Computed values

GdGaAl [P-6m2] / r²SCAN / V/N: 21.8 A^3/atom
Pa₃Ta [Pm3̄m], (221) slab / PBE / workfunction: 3.33 eV
CHA zeolite SiO₂ containing 7 –CF₂– linkages / PBE-D3 / bulk modulus: 28.4 GPa / static permittivity: 3.20 / mass density: 1.78 g/cm³
Cu2Si2S5 [C2] / r2SCAN+rVV10 / mass density: 3.45 g/cm³ / energy relative to competing phases: 29 meV per atom / cohesive energy: 4.29 eV per atom
Ag₂PtO₂ [P3̄m1] / r²SCAN / V/N: 14.9 A^3/atom
CaCuAl₂ [Cmcm] / r²SCAN / mass density: 3.41 g/cm³ / energy relative to competing phases: -19 meV per atom / electronic DOS g(E_F): 0.35 per eV per atom
BaSbF₅ [Pbcm] / r2SCAN+rVV10 / V/N: 16.9 A^3/atom; vs lab value: volume 17.44 Å³/atom (diffraction)
ScMo₆S₈ [R3̄] / r²SCAN / mass density: 5.47 g/cm³ / energy relative to competing phases: 29 meV per atom / cohesive energy: 5.08 eV per atom / electronic DOS g(E_F): 0.32 per eV per atom